Calculated properties

Formula  System  measured  Theory  Volume [Å3/atom]
1T-vanadium disulfide  -1.5% biaxial strain parallel to (10-10)  -  rev-vdW-DF2  16.2
pyrite-type silicon diphosphide  -  volume 15.28 Å³/atom (diffraction)  PBEsol  15.4